DFT results

Sn4Ge3 (C2/m), (001) surface, 12.3 Å film by GGA-PBEsol → density of states within about 0.2 eV of the Fermi level 0.428 states/eV per atom
Ta2NbGe6 (C222) by RPBE → volume 17 Å³/atom
ordered Al₀.₈Ga₀.₂P (Cm, no. 8) by HSE03 → theoretical band gap 2.1 eV
ZrSSe(110) surface (Imma, no. 74), film 10.7 angstroms in thickness by r²SCAN → mean distance to the nearest neighbour 2.525 Å, distance between the film's outermost nuclei 8.765 Å, shortest distance between two atoms 2.433 Å
ordered InSe₀.₅S₀.₅ (R3m, no. 160), free-standing 2D crystal, 1L by HSE06@PBE (remark: doubtful) → electron affinity 4.3 eV
ordered CdTe₀.₂₅S₀.₇₅ (P4̄3m, no. 215) by PET-OMat-S (machine-learned potential) → bulk modulus 47 GPa
zinc blende BP(110) surface, film 9.6 angstroms in thickness by GGA-PBE (remark: doubtful: it includes the strain energy of another functional's geometry) → surface energy 2.0 J/m2
AgCuBr₂(112̄0) surface (P3m1, no. 156), film 8.3 angstroms in thickness by GGA-PBEsol → electron affinity 4.1 eV
rutile-type SiO₂ by DFT-LDA → lattice constant a 4.163 Å, lattice constant c 2.673 Å, density 4.308 g/cm³, mean distance to the nearest neighbour 1.760 Å, mean distance from Si to its 6 nearest neighbours 1.773 Å [experimental value: a = 4.18, c = 2.65 Å (stishovite, 298 K), density = 4.28 g/cm³ (stishovite, ambient conditions)]
TiTaGe₂(010) surface (Amm2, no. 38), film 4.5 angstroms in thickness by GGA-PBE → surface energy 1.6 J/m2
GeSiC2 (I-42d), (110) surface, 6.4 Å film, hydrogen-capped by GGA-PBE → ionization potential 4.9 eV
GeSiO4 (C2221), (110) surface, 5.0 Å film by r²SCAN → electron affinity 3.8 eV
AlIn₅N₆(101̄0) surface (P31m, no. 157), film 5.3 angstroms in thickness by MACE-MPA-0 (machine-learned potential) → surface energy 1.5 J/m2
Ge₂Ti₂Te₅ (P3̄m1, no. 164), substitutional aluminum impurity at the germanium site (Al_{Ge}), 12.5% Al substitution by rev-vdW-DF2 → density of states within about 0.4 eV of the Fermi level 0.690 states/eV per atom
BaAg₂SnS₄ (I222, no. 23) by r²SCAN → lattice constant a 6.848 Å, lattice constant b 7.237 Å, lattice constant c 8.193 Å [experimental value: a = 6.854, b = 7.127, c = 8.117 Å (diffraction, on the paper's own axes)]
ordered Hf₀.₂₅Zr₀.₇₅(112̄0) surface (P6̄m2, no. 187), film 9.5 angstroms in thickness by GGA-PBE (remark: doubtful) → density of states within about 0.2 eV of the Fermi level 0.912 states/eV per atom
ordered Si₀.₅Ge₀.₅ (Cmc2₁, no. 36) by Tersoff (force field) → highest zone-centre vibration of the computed cell 446.5 cm⁻¹, energy of mixing from Ge and Si in the P63/mmc structure 8.963 meV/atom
WTaTe4 (P-6m2), Fe substituting for W, 1 in 4 by GGA-PBE (remark: doubtful: it includes the strain energy of another functional's geometry) → substitution energy 0.8 eV
InCu3O2 (R-3m) by GGA-PBE → lowest optical phonon at the zone centre (negative if imaginary) 53.92 cm⁻¹
M'-YTaO4 (P2/c), neutral Y vacancy, 24-atom cell by GGA-PBE → theoretical widest gap near the Fermi level 3.220 eV, theoretical gap between filled and empty levels 0.112 eV [experimental value: YTaO4 (P2/c): optical gap = 5.1 eV (at an unstated temperature, from absorption and luminescence, on a powder)]
zinc blende ZnTe by GGA-PBEsol → lattice constant a 6.070 Å, density 5.732 g/cm³, mean distance to the nearest neighbour 2.628 Å, mean distance from Zn to its 4 nearest neighbours 2.628 Å [experimental value: a = 6.1 Å (300 K), density = 5.641 g/cm³ (sphalerite type, 298 K, X-ray diffraction)]
ZrSn₂S₄Se₂ (P3m1, no. 156), substitutional niobium impurity at the zirconium site (Nb_{Zr}), on 1 of 4 sublattice sites by PBE+D3(BJ) → lattice constant a 3.679 Å, lattice constant c 17.58 Å, mean distance from the doped site to its 6 nearest neighbours 2.563 Å, change in volume per atom -1.504 %
CuO(101) surface (P4₂/mmc, no. 131), film 7.5 angstroms in thickness by PET-OMat-S (machine-learned potential) → surface energy 0.7 J/m2
PtNiSi2 (Pmc21), (010) surface, 11.7 Å film by GGA-PBE → mean distance to the nearest neighbour 2.335 Å, distance between the film's outermost nuclei 10.41 Å, shortest distance between two atoms 2.286 Å